Within vdW-DF-cx, L12-ordered Mn3Ir is found to have a net moment of 0.32 μB/atom.
iron pyroborate (Fe2B2O5) in No. 2 was studied in r²SCAN+rVV10 (remark: in its own antiferromagnetic order), where its net moment equals 0.00 μB/atom.
GdIn3 in No. 221 was studied in AM05 (remark: in its own antiferromagnetic order), where its net moment equals 0.00 μB/atom.
Within PBEsol, vanadyl molybdate (VMoO5) in No. 85 (remark: in its own antiferromagnetic order) is found to have a net moment of 0.00 μB/atom.
Within RPBE, chromium(II) orthosilicate (Cr2SiO4) in No. 70 (remark: in its own antiferromagnetic order) is found to have a net moment of 0.00 μB/atom.
A15 Nb3Ge in Pm-3n was studied in LDA, where its net moment equals 0.00 μB/atom.
Magnéli phase tetravanadium heptoxide was studied in HSE06 (remark: in its own antiferromagnetic order), where its net moment equals 0.00 μB/atom.
spinel CuRh2S4 in Fd-3m was studied in rVV10, where its net moment equals 0.00 μB/atom.
orthoferrite SmFeO3 was studied in BEEF-vdW (remark: in its own antiferromagnetic order; 4f moments left out), where its net moment equals 0.00 μB/atom. Experimentally, it has a saturation moment per atom of 0.0082 μB (orthoferrite, in a saturating field, weak ferromagnetic moment of canted antiferromagnet).
chromium(III) oxychloride (CrOCl) in No. 59 was studied in vdW-DF3-opt2 (remark: in its own antiferromagnetic order), where its net moment equals 0.00 μB/atom.
Within HSE06+D3, thulium orthoferrite (TmFeO3) in No. 62 (remark: in its own antiferromagnetic order; 4f moments left out) is found to have a net moment of 0.00 μB/atom.
Within BLYP, rock-salt SmS in Fm-3m (4f electrons in the valence) is found to have a net moment of 2.96 μB/atom.
lutetium nickel borocarbide (LuNi2B2C) in No. 139 was studied in RPBE, where its net moment equals 0.00 μB/atom.
Fe2P in P-62m was studied in PBE, where its net moment equals 0.98 μB/atom. As measured, it has a saturation moment per atom of 0.9567 μB (hexagonal Fe2P type, magnetisation).
alpha-manganese(III) oxide in No. 61 was studied in PBE (remark: in its own antiferromagnetic order), where its net moment equals 0.00 μB/atom.
cubic Laves phase SmRh2 was studied in OFR2 (remark: 4f moments left out), where its net moment equals 0.00 μB/atom. Experimentally, it has a saturation moment per atom of 0.177 μB (cubic Laves).